{"formula": "CrB-type YGe", "sg": "Cmcm", "experiment": "a = 4.262, b = 10.694, c = 3.941 Å (powder, diffraction, on the paper's own axes)", "xc": "DFT-r2SCAN", "a [Å]": 4.280, "unit-cell edge length b [Å]": 10.73, "c-axis length [Å]": 3.958, "ρ_calc [g/cm³]": 5.900, "mean nearest-neighbour (NN) spacing [Å]": 2.829}
{"formula": "SrMgBr2", "sg": "R-3m", "xc": "r2SCAN-L", "calculated lowest direct band-gap energy E_dir [eV]": 1.152}
{"formula": "Nb3Rh", "sg": "Pm-3n", "case": "+0.5% uniaxial strain along [110]", "experiment": "unstrained Nb3Rh (Pm-3n): volume = 16.73 Å³/atom (diffraction)", "xc": "DFT-r2SCAN", "volume [Å^3/atom]": 17.1}
{"formula": "Mg3Zn2O5", "sg": "C2/m", "xc": "MACE-MPA-0 (machine-learned potential)", "bulk modulus B0 [GPa]": 159}
{"formula": "hexagonal TiIrAs", "sg": "P-62m", "xc": "DFT-PBEsol", "formation energy [eV atom⁻¹]": -0.71}
{"formula": "triclinic InBi₂AsTa₄O₁₆", "sg": "P1", "xc": "DFT-PBEsol", "bulk modulus B0 [GPa]": 117}
{"formula": "monoclinic Ag₄Al", "sg": "C2/m", "case": "at the lattice parameters of Ag₄In", "xc": "DFT-r2SCAN", "electron-phonon mass enhancement parameter λ": 0.448, "electronic MFP λe (T = 300 K) [nm]": 12.94}
{"formula": "tetragonal Ag₂WTe₄", "sg": "I-42m", "xc": "BEEF-vdW", "softest optical mode frequency at q = 0 (negative if unstable) [cm^-1]": 35.23}
{"formula": "tetragonal Nb₂ReZn", "sg": "P4/mmm", "xc": "DFT-r2SCAN", "formation energy [eV atom⁻¹]": -0.13}
{"formula": "rhombohedral CuSnAsSe", "sg": "R3m", "xc": "r2SCAN-L", "near-Fermi-level density of states (DOS, window half-width ≈ 0.2 eV) [states/eV per atom]": 0.089}
{"formula": "Sc2TeS", "sg": "P63/mmc", "case": "-3.6% biaxial strain in the (0001) plane, other dimensions held", "xc": "DFT-PBEsol", "ρ(300 K) [micro-ohm cm]": 17.4}
{"formula": "trigonal GaB₂P₃", "sg": "P3m1", "case": "8 GPa", "xc": "B3PW91", "calculated band gap [eV]": 0.97}